Tb6OsPt [I222] by r2SCAN meta-GGA -> mean atomic volume 26 Å³/atom
Co2SiO4 [#227] by r2SCAN meta-GGA -> mean atomic volume 10 Å³/atom [measured: Co2SiO4 (Pnma): volume 10.51 Å³/atom (55 K, diffraction)]